DFT results

PBE+D3(BJ) gives the (11-20) GaAlO3 surface (#161) (7.3 Å film) an EA of 4.79 eV.

HSE06@PBE predicts that a 2D sheet of rhombohedral MoS2 (1 layer) has an EA of 3.87 eV. When MoS2 (P63/mmc) is measured, the electron affinity is 4 eV.

PBEsol predicts that the (11-20) surface of α-alane (AlH3) (6.6 Å film) has an EA of 4.01 eV.

LDA gives a 2D sheet of In2SeS (#160) (1 layer) (remark: doubtful) an EA of 4.69 eV.

HSE06@PBE gives the (010) SiO2 surface (#9) (8.7 Å film) an EA of 4.26 eV. Experimentally, SiO2 (phase not stated) has an electron affinity of 0.9 eV.

PBEsol predicts that a 2D sheet of ZnI2 has an EA of 3.19 eV.

PBEsol gives the (010) Ga5AsSb4 surface (#8) (4.3 Å film) an EA of 3.90 eV.

PBE+D3(BJ) predicts that a 2D sheet of CaBiS2F (#129) (2 layers) has an EA of 4.39 eV.

PBE predicts that the (100) surface of GeSiO4 (P-421m) (6.5 Å film) has an EA of 5.48 eV.

LDA predicts that the (100) t-HfO2 surface (14.1 Å film) has an EA of 2.25 eV. Experimentally, HfO2 (phase not stated) has an electron affinity of 2.7 eV.

HSEsol gives the (11-20) ScInN2 surface (#156) (3.5 Å film) an EA of 2.67 eV.

HSE06@PBE gives the (100) orthorhombic ZnCl2 surface (6.4 Å film) an EA of 2.59 eV.

PBE predicts that the (11-20) surface of rhombohedral LaAlO3 (R-3c) (10.8 Å film) has an EA of 2.37 eV.

PBEsol+D3(BJ) gives a 2D sheet of SnGeBi4Te8 (#8) (1 layer) (remark: doubtful) an EA of 4.81 eV.

PBEsol predicts that the (0001) hexagonal GeO2 surface (11.3 Å film) has an EA of 4.99 eV.

PBE predicts that a 2D sheet of Sc4S3Se3 has an EA of 4.99 eV.

r2SCAN predicts that the (010) In2AlP2As surface (#8) (8.2 Å film) has an EA of 3.81 eV.

PBEsol gives the (110) Li4NH surface (#88) (6.8 Å film) an EA of 1.58 eV.

r2SCAN gives the (010) surface of TlBS3 (P21/c) (17.6 Å film) an EA of 2.78 eV.

RPBE gives a 2D sheet of α-GeSe (2 layers) an EA of 3.39 eV. When GeSe (Pnma) is measured, the electron affinity is 4.27 eV (ionisation energy less the band gap).

PBE+rVV10L gives a 2D sheet of beta-GaS (#194) (3 layers) an EA of 4.00 eV.

LDA gives the (100) surface of Au4O3S3 (C2) (12.9 Å film) an EA of 5.83 eV.

PBE gives the (11-20) 4H-ZnS surface (3.8 Å film) an EA of 3.24 eV. As measured, ZnS (phase not stated) has an electron affinity of 3.9 eV (300 K).

HSE06@PBE gives the (100) surface of Ga3Al2As5 (Imm2) (4.1 Å film) an EA of 3.44 eV.

PBEsol gives the (11-20) surface of ZnGeN2 (P3m1) (9.5 Å film) an EA of 5.00 eV.

r2SCAN predicts that the (11-20) surface of Cs4PBr (R-3m) (15.6 Å film) has an EA of 1.59 eV.

PBE+D3 predicts that the (11-20) CuAlNCl surface (#156) (6.5 Å film) has an EA of 3.60 eV.

HSE06 gives a sheet of InGaSTe (remark: doubtful) an EA of 3.23 eV.

r2SCAN gives the (110) surface of half-Heusler TiPtGe (F-43m) (4.2 Å film) an EA of 4.09 eV.

PBEsol predicts that the (0001) surface of GaInO3 (R-3) (14.1 Å film) has an EA of 4.46 eV.

PBE predicts that the (110) zinc-blende SiGe surface (9.9 Å film, hydrogen-capped) has an EA of 3.44 eV.

r2SCAN+rVV10 predicts that the (001) LuNbO4 surface (#13) (10.4 Å film) has an EA of 3.82 eV.